| Formula | Space group | System | Functional | Remark | Result | experimental value |
|---|---|---|---|---|---|---|
| Sc4PtIn3 | P4/mmm | - | r2SCAN+SOC | - | density of states within about 0.4 eV of the Fermi level 0.754 states/eV per atom | - |
| Pb2Sn2S3Se | Pm | - | GGA-PBEsol | - | lattice constant a 7.195 Å; lattice constant b 4.145 Å; lattice constant c 7.202 Å | - |
| Pt2Co5Cu | Cmmm | - | GGA-PBEsol | - | bulk modulus 234 GPa | - |
| orthorhombic MgGeN2 | Pna21 | Zn substituting for Ge, 1 in 8 | r²SCAN | - | net spin moment of the cell 2 μB; largest spin moment on one atom 0.407 μB | - |
| CaZnTeO5 | C2/c | neutral Zn-on-Te antisite, 32-atom cell | GGA-PBEsol | - | net spin moment of the cell 2 μB; largest spin moment on one atom 0.316 μB | - |
| MnSi2 | I4/mmm | - | HSE12s | - | net moment 0.6 μB per atom | - |
| Pb2PdCl6 | P2_1/c | (001)-oriented surface, d_slab = 4.0 Å | r2SCAN+rVV10 | - | electron affinity 4.9 eV | - |
| Zr5In3 | Fmmm | - | GGA-PBEsol | - | volume 22 Å³ per atom | - |
| Mn3Fe2Ge3 | Fmmm | - | TM | - | net moment 0.4 μB per atom | - |
| chalcopyrite AgAlTe2 | - | hafnium substituting for silver (Hf_Ag), 1 in every 10 substituted | r2SCAN+D3(BJ)-ATM | doubtful: the moment doesn't fit the electron count, so bands are partly filled on this k-mesh | computed widest gap near the Fermi level 1.006 eV; computed gap between filled and empty levels 0.000 eV | undoped AgAlTe2 (I-42d): band gap = 2.27 eV (300 K, room-temperature measurement quoted from Tell et al.) |
| TaW2MoP4 | P-6m2 | (11-20)-oriented surface, d_slab = 8.1 Å | HSE | - | density of states within about 0.2 eV of the Fermi level 0.427 states/eV per atom | - |
| CuRhGe | P-62m | tin substituting for germanium (Sn_Ge) (next to 6 Cu and 3 Rh), 1 in every 9 substituted | GGA-PBEsol | - | substitution energy 0.5 eV | - |